Calculated properties

| Compound | Symmetry | Case | Method | Remark | Result | experiment |
|---|---|---|---|---|---|---|
| Cu2Mn2GeSb | Pmm2 | - | GGA-PBEsol | - | total magnetic moment per atom 0.89 μB per atom | - |
| TiO2(B) | C2/m | -1.5% biaxial strain in the (001) plane | GFN1-xTB (tight binding) | - | cell volume per atom 10.4 A^3/atom | unstrained TiO2 (P42/mnm): volume = 10.38 Å³/atom (diffraction) |
| AgAl | P-6m2 | +2% biaxial strain in the (0001) plane | PBE+SOC | - | mean density of states in a window of roughly ±0.2 eV centred on E_F 0.262 states/eV per atom; average electron speed at the Fermi level 9.618 10⁵ m/s | - |
| Fe17Sc2C3 | R-3m | - | PET-OMat-S (machine-learned potential) | - | bulk modulus B_0 128 GPa | - |
| rutile tin(IV) oxide | P4_2/mnm | biaxial ε_∥ = +1%, (001) plane | PET-MAD-S 1.6 (machine-learned potential) | - | cell volume per atom 12.2 A^3/atom | unstrained SnO2 (P42/mnm): volume = 11.92 Å³/atom (diffraction) |
| Cd3Sb2 | Pn-3m | - | GGA-PBEsol | without LO-TO splitting | maximum zone-center phonon frequency (no LO-TO splitting) 136 cm-1 | - |
| PdCo3Si4 | R3 | - | GFN1-xTB (tight binding) | - | cell volume per atom 12.3 A^3/atom | - |
| VZr3N4 | Pm-3m | biaxial ε_∥ = +1%, (001) plane | RPBE | - | total magnetic moment per atom 0.00 μB per atom | - |
| CrSi2 | P6422 | - | GGA-PBE | - | cell volume per atom 11.9 A^3/atom | volume = 12.02 Å³/atom (diffraction) |
| hexagonal boron nitride | - | biaxial ε_∥ = -0.75%, (0001) plane | rev-vdW-DF2 | without LO-TO splitting | maximum zone-center phonon frequency (no LO-TO splitting) 1387 cm-1 | unstrained BN (hexagonal, P63/mmc): highest zone-centre phonon = 1370 cm⁻¹ (Lorentz oscillator parameters from literature infrared data) |
| AlInNAs | R3m | - | optB88-vdW | doubtful: it includes the strain energy of another functional's geometry | formation energy from the elements -0.50 eV/atom | - |
| Mn2PCl | P3m1 | - | rVV10 | - | cell volume per atom 21.0 A^3/atom | - |
| InSc4YN6 | Cm | - | PET-OMAD-S+D3(BJ) (machine-learned potential) | - | polycrystalline shear modulus in the Voigt-Reuss-Hill approximation 136.5 GPa; aggregate Young's modulus Y (VRH) 331.6 GPa; VRH Poisson's ratio 0.215; polycrystalline longitudinal sound velocity 8.218 km s⁻¹; transverse acoustic velocity v_T in polycrystalline form 4.954 km s⁻¹; elastic-constant Debye temperature T_D 719.7 K | - |
| BeCdSSe | P3m1 | - | r2SCAN+rVV10 | - | hole effective mass (harmonic mean over directions) 0.435 m_e | - |
| ordered WSe1.5Te0.5 | P2_1/m | - | PET-OMat-S+D3(BJ) (machine-learned potential) | - | cell volume per atom 21.3 A^3/atom | - |
| RbSr3AsSe2 | P4/mmm | -2% biaxial strain in the (001) plane | r²SCAN | - | ε_zz (z normal to the (001) plane) 0.397 % | - |
| MoTi2N3 | Immm | - | SevenNet-l3i5 (machine-learned potential) | - | lowest optical phonon frequency at Γ (imaginary shown as negative) -108.3 cm-1 | - |
| ordered Ge0.5Si0.5O2 | I4_1/amd | - | WC | - | cell volume per atom 9.5 A^3/atom | - |
| CuAgNi | I4mm | at p = 3 GPa | r2SCAN+rVV10 | - | mean density of states in a window of roughly ±0.2 eV centred on E_F 0.582 states/eV per atom; average electron speed at the Fermi level 4.779 10⁵ m/s | - |
| NbTa2N3 | Pmc2_1 | - | PET-OMat-S (machine-learned potential) | without LO-TO splitting | maximum zone-center phonon frequency (no LO-TO splitting) 666 cm-1 | - |
| iron palladium | Pm-3m | - | GGA-PBEsol | not the ground state | total magnetic moment per atom 1.70 μB per atom | FePd (alloy, Fm-3m): saturation moment per atom = 1.685 μB (magnetic induction) |
| NbTiAl10 | R-3 | - | GGA-PBEsol | - | mean density of states in a window of roughly ±0.4 eV centred on E_F 0.470 states/eV per atom | - |
| rocksalt zirconium(III) nitride | Fm-3m | - | rev-vdW-DF2 | - | bulk modulus B_0 258 GPa | bulk modulus = 248 GPa |
| Zn2Ca | P6/mmm | biaxial ε_∥ = -2%, (0001) plane | r²SCAN | - | cell volume per atom 21.4 A^3/atom | - |
| Al2GaInN4 | Pm | - | HSE06@PBE | - | computed band-gap energy 2.74 eV | - |
| Sb2Se2Te | - | sheet | LDA | - | computed smallest direct gap 0.961 eV | - |
| LiNa2SbO4 | P-6m2 | biaxial ε_∥ = -1%, (0001) plane | GGA-PBEsol | - | cell volume per atom 12.8 A^3/atom | - |
| ordered W0.75Mo0.25 | P2/m | - | PET-OMAD-S (machine-learned potential) | - | cell volume per atom 15.6 A^3/atom | - |
| ordered Mg0.75Zn0.25S | Pm-3m | at p = 6 GPa | GGA-PBE | - | cell volume per atom 16.6 A^3/atom | - |
| AlGaInP3 | P3m1 | with the lattice vectors of InGaAlAs3 | PET-MAD-S 1.6+D3(BJ) (machine-learned potential) | - | elastic constant C44 34.82 GPa; VRH Poisson's ratio 0.186; polycrystalline longitudinal sound velocity 5.382 km s⁻¹; transverse acoustic velocity v_T in polycrystalline form 3.344 km s⁻¹; elastic-constant Debye temperature T_D 378.9 K | - |
| AlBiO3 | R3m | biaxial ε_∥ = -1%, (0001) plane | GGA-PBE | - | unit cell dimension a 5.366 Å; length of lattice vector c 6.820 Å; D_calc 8.318 g/cm3; average nearest-neighbor distance 1.953 Å; shortest Al–neighbor distance in the first coordination shell 1.870 Å; longest center-to-vertex distance in the Al coordination polyhedron 1.986 Å | unstrained AlBiO3 (perovskite, R3c): density = 8.201 g/cm³ (from unit-cell volume) |
| Nb | Im-3m | - | GGA-PBEsol | - | D_calc 8.834 g/cm3; average nearest-neighbor distance 2.831 Å; unit cell dimension a 3.269 Å; mean distance between the niobium site and the 8 closest atoms 2.831 Å | density = 8.57 g/cm³ (at STP), a = 3.301 Å (cubic) |